{"formula": "LiNbO3-type magnesium titanate", "sg": "R3c, rhombohedral", "xc": "DD-RSH-CAM", "calculated largest energy gap near the Fermi level [eV]": 6.652, "calculated occupied-unoccupied gap [eV]": 6.652, "expt.": "MgTiO3 (R-3): band gap 3.7 eV (298 K)"}
{"formula": "Sr2SnO4", "sg": "Cmce", "case": "Cd substituting for Sr, 1 in 8", "xc": "SCAN+rVV10", "calculated largest energy gap near the Fermi level [eV]": 2.937, "calculated occupied-unoccupied gap [eV]": 2.937, "expt.": "undoped Sr2SnO4 (Cmce): optical gap 4.6 eV (roughly, at an unstated temperature, by optical absorption)"}
{"formula": "Ba₂TiSnO₆", "sg": "Fm3̄m, cubic", "case": "vanadium substitutional on Sn, 1/4 substitution", "xc": "HSE06 hybrid DFT", "remark": "doubtful", "calculated largest energy gap near the Fermi level [eV]": 2.764}
{"formula": "SrBiBS₄", "sg": "P1̄, triclinic", "case": "neutral Sr vacancy, simulation box of 28 atoms", "xc": "HSE12s", "calculated largest energy gap near the Fermi level [eV]": 2.351, "calculated occupied-unoccupied gap [eV]": 2.351}
{"formula": "ZrTiI₄", "case": "nanosheet", "xc": "HSE06 hybrid DFT", "calculated largest energy gap near the Fermi level [eV]": 0.595, "calculated occupied-unoccupied gap [eV]": 0.595}
{"formula": "PtNi₃O₆", "sg": "R3, rhombohedral", "xc": "HISS", "calculated largest energy gap near the Fermi level [eV]": 2.510, "calculated occupied-unoccupied gap [eV]": 2.510, "maximum local spin moment [μ_B]": 1.753}
{"formula": "Zn3WN4", "sg": "Pmn21", "xc": "DSH", "calculated largest energy gap near the Fermi level [eV]": 4.171, "calculated occupied-unoccupied gap [eV]": 4.171, "expt.": "band gap 4.0 eV (powder, diffuse reflectance)"}
{"formula": "Na₂LiRhH₆", "sg": "Fm3̄m, cubic", "xc": "HSE06 hybrid DFT", "calculated largest energy gap near the Fermi level [eV]": 4.186, "calculated occupied-unoccupied gap [eV]": 4.186}
{"formula": "CaGd₂O₄", "sg": "Fd3̄m, cubic", "case": "P substitutional on O, 1/16 substitution", "xc": "HSE06 hybrid DFT", "calculated largest energy gap near the Fermi level [eV]": 1.715, "calculated occupied-unoccupied gap [eV]": 1.164, "total spin magnetic moment of the cell [μ_B]": 57, "maximum local spin moment [μ_B]": 6.936}
{"formula": "monoclinic ZrO2", "sg": "P21/c", "case": "Ga substituting for Zr, 1 in 8", "xc": "HSE06 hybrid DFT", "remark": "doubtful: the result may owe much to the strain of another method's geometry", "calculated largest energy gap near the Fermi level [eV]": 4.289, "calculated occupied-unoccupied gap [eV]": 0.496, "expt.": "undoped ZrO2 (P21/c): band gap 5.5 eV"}
{"formula": "Sr₃Ti₂SnO₉", "sg": "P3̄m1, trigonal", "case": "neutral Sr vacancy (site 2 of 2), simulation box of 30 atoms", "xc": "HSE06 hybrid DFT", "remark": "doubtful: the moment doesn't fit the electron count, so bands are partly filled on this k-mesh", "calculated largest energy gap near the Fermi level [eV]": 3.413, "calculated occupied-unoccupied gap [eV]": 0.000, "total spin magnetic moment of the cell [μ_B]": 1, "maximum local spin moment [μ_B]": 0.220}
{"formula": "GeSi₇", "sg": "R3m, rhombohedral", "case": "Al substitutional on Si (site 12 of 14), 1/42 substitution", "xc": "DFT-LDA", "remark": "doubtful", "calculated largest energy gap near the Fermi level [eV]": 0.235}